| Crystal | Space group | Case | experimental value | Method | Remark | Result |
|---|---|---|---|---|---|---|
| Ag1 In1 S2 | R3m | - | - | PET-OMat-S (machine-learned potential) | - | heat of formation -0.37 eV atom⁻¹ |
| ordered PbCdSe0.5Te1.5 | Pmmm | - | - | LDA | - | cell volume per atom 28.1 Å³ per atom |
| Ga4 N3 P1 | P-43m | - | - | GFN1-xTB (tight binding) | - | cell volume per atom 15.2 Å³ per atom |
| Al1 La3 O9 Ti2 | P-3m1 | +1.5% shear deformation between [0001] and [11-20] | - | GGA-PBEsol | - | DOS within ~0.4 eV of EF 0.324 states/eV per atom; spin polarization near the Fermi level 12.85 %; largest local spin magnetic moment μ_spin 0.375 μ_B |
| ordered Na0.5Li0.5CuSe | P4mm | - | - | MACE-MPA-0 (machine-learned potential) | - | cell volume per atom 18.4 Å³ per atom |
| Co1 H2 O2 | P-3m1 | -1.5% isotropic strain within the (0001) plane | - | LDA | - | calculated bandgap 0.00 eV |
| Ag1 Cu3 Pt2 | Pm | - | - | RPBE | - | DOS within ~0.2 eV of EF 0.379 states/eV per atom |
| Cd2 Mg1 Se3 | P2_1 | - | - | GGA-PBEsol | doubtful: it relaxed to a cell whose proportions differ from the given one's by over 8% | effective mass of electrons 0.11 m_0 |
| Mo3 Re1 S8 | P-6m2 | +3% isotropic strain within the (0001) plane | - | r²SCAN | - | largest local spin magnetic moment μ_spin 0.509 μ_B |
| rock-salt TiC | Fm-3m | uniaxial strain ∥ [001]: -2% | unstrained TiC (Fm-3m): volume 10.13 Å³/atom (diffraction) | GGA-PBE | - | cell volume per atom 10.1 Å³ per atom |
| ordered In0.25Ga0.25Sc0.5N | P-42m | constrained to the InGaAl2N4 lattice | - | GGA-PBE | - | Hill-averaged shear modulus GH 23.62 GPa; aggregate Young's modulus Y (VRH) 68.77 GPa; elastic stiffness constant C11 270.5 GPa; elastic stiffness constant C12 263.7 GPa; elastic stiffness constant C13 243.7 GPa |
| Ga4Al2N3As3 | P3m1 | - | - | MS2 | - | calculated bandgap 0.00 eV |
| Mo3 Ta1 | Pmma | - | - | GGA-PBE | - | DOS within ~0.4 eV of EF 0.499 states/eV per atom; total energy with respect to the Fm-3m-ordered phase 17.82 meV/atom |
| KSrZrNbO6 | P4/nmm | +0.75% biaxial strain in the (001) plane | - | HSE06@PBE | - | calculated bandgap 2.98 eV |
| Ge1 N4 Sn2 | I-42d | - | - | PET-MAD-S 1.6 (machine-learned potential) | without LO-TO splitting | highest phonon wavenumber at q = 0 (without LO–TO splitting) 787 cm⁻¹ |
| Ir1 Ru4 | P-3m1 | - | - | LDA | - | DOS within ~0.2 eV of EF 0.831 states/eV per atom |
| delta′-NbN | P63/mmc | - | NbN (hexagonal epsilon-NbN, P63/mmc): bulk modulus 360 GPa (powder, synchrotron XRD in diamond-anvil cell) | MACE-MPA-0 (machine-learned potential) | - | bulk modulus B0 351 GPa |
| ordered CdAl0.5In1.5O4 | R-3m | +2.4% isotropic strain within the (0001) plane | - | LDA | - | calculated minimum direct energy gap 0.719 eV |
| Mo1 Nb1 Sc1 V1 | Pm | - | - | PET-OMAD-S (machine-learned potential) | - | Hill-averaged shear modulus GH 38.00 GPa; aggregate Young's modulus Y (VRH) 104.2 GPa; Poisson's ratio (Hill) 0.371; polycrystalline longitudinal sound velocity 5.069 km s⁻¹; transverse elastic wave velocity in the polycrystal 2.295 km s⁻¹; Debye characteristic temperature from elastic data 303.3 K |
| Cd2SSe | P3m1 | +2% uniaxial strain along [0001] | - | GGA-PBE | - | a-axis length 4.265 Å; unit-cell edge length c 7.146 Å; ρ 4.953 g/cm3; average nearest-neighbor distance 2.610 Å; shortest Se–neighbor distance in the first coordination shell 2.664 Å; first-shell Se bond distance (max.) 2.708 Å |
| As1 Ga2 In1 N2 | I-4m2 | - | - | RPBE+D3 | - | calculated bandgap 0.00 eV |
| ordered Sn0.1Si0.4Ge0.5 | R3m | +2% isotropic strain within the (11-20) plane | - | MACE-MPA-0 (machine-learned potential) | - | energy relative to the unstrained structure 7.989 meV/atom; mean in-plane stress (negative in compression) 2.686 GPa |
| In | P6_3/mmc | - | - | r²SCAN | doubtful | DOS within ~0.2 eV of EF 0.441 states/eV per atom; mean magnitude of the group velocity on the Fermi surface 10.91 10⁵ m/s |
| Ag1 La1 Sb2 | P4/nmm | - | - | GGA-PBEsol | - | Hill-averaged shear modulus GH 35.41 GPa; aggregate Young's modulus Y (VRH) 91.00 GPa; elastic stiffness constant C11 120.5 GPa; elastic stiffness constant C12 56.90 GPa; elastic stiffness constant C13 53.21 GPa; elastic stiffness constant C33 81.47 GPa |